## cubic perovskite PbMoO3 (Pm-3m)
DFT-PBEsol results
atomic volume: 12.5 A^3/atom

## zinc-blende SiGe, biaxial ε_∥ = +1.5%, (001) plane
DFT-PBE results
atomic volume: 22.5 A^3/atom

## ZrW2Mo (P2/m)
MACE-MPA-0 (machine-learned potential) results
atomic volume: 17.3 A^3/atom

## W6PtAl (Pm-3)
DFT-PBEsol results
atomic volume: 15.3 A^3/atom

## lanthanum oxychloride (P4/nmm)
PET-OMat-S (machine-learned potential) results
atomic volume: 19.9 A^3/atom
lab value: volume = 19.47 Å³/atom (293 K, diffraction)

## HfZr2TiO8 (I-42m), uniaxial strain ∥ [110]: +0.5%
DFT-r2SCAN results
atomic volume: 11.0 A^3/atom

## TiW7 (Cmmm)
DFT-PBEsol results
atomic volume: 15.7 A^3/atom

## In4GaP4As (Imm2)
DFT-PBE results
atomic volume: 25.9 A^3/atom

## alpha-Ga4GeO8 (C2/m), under an applied pressure of 3 GPa
DFT-PBE results
atomic volume: 11.1 A^3/atom
lab value: Ga4GeO8 (C2/m) at ambient pressure: volume = 10.84 Å³/atom (diffraction)

## Ti3MoSi4 (Pmmm)
PET-MAD-S 1.6 (machine-learned potential) results
atomic volume: 14.4 A^3/atom

## germanium difluoride (P212121)
rev-vdW-DF2 results
atomic volume: 15.9 A^3/atom
lab value: volume = 16.73 Å³/atom (diffraction)

## TaNb3O8 (P2/m)
DFT (LDA) results
atomic volume: 11.4 A^3/atom

## Si4GeC3 (P-43m), uniaxial strain ∥ [111]: -1%
PW91 results
atomic volume: 13.0 A^3/atom

## wurtzite BAs (P63mc)
DFT-PBE results
atomic volume: 14.2 A^3/atom
lab value: BAs (F-43m): volume = 13.63 Å³/atom (diffraction)

## Cu4In3GaO8 (P2/m), at 12 GPa
DFT-PBEsol results
atomic volume: 12.0 A^3/atom

## NbAlB4 (Pmmm), -1.2% biaxial strain in the (100) plane
PET-MAD-S 1.6 (machine-learned potential) results
atomic volume: 8.7 A^3/atom

## zirconium orthosilicate (P321)
rigid-ion Morse (force field) results
atomic volume: 21.3 A^3/atom
lab value: ZrSiO4 (I41/amd): volume = 10.88 Å³/atom (diffraction)

## MoRh (R-3m)
DFT-PBE results
atomic volume: 14.9 A^3/atom

## Ta4NbN5 (Amm2), biaxial ε_∥ = -1%, (001) plane
CHGNet 0.3.0 (machine-learned potential) results
atomic volume: 10.9 A^3/atom

## SnGe2SiO8 (Cmmm), uniaxial strain ∥ [100]: -0.5%
DFT (LDA) results
atomic volume: 9.5 A^3/atom

## Ca3GaN3 (P4/mmm)
MACE-MPA-0 (machine-learned potential) results
atomic volume: 16.5 A^3/atom

## GaAlN2 (Pm)
DFT-PBE results
atomic volume: 11.2 A^3/atom

## Ti6CN5 (P2/m)
PET-MAD-S 1.6 (machine-learned potential) results
atomic volume: 9.7 A^3/atom

## HfSi2GeO8 (Cm)
AM05 results
atomic volume: 10.6 A^3/atom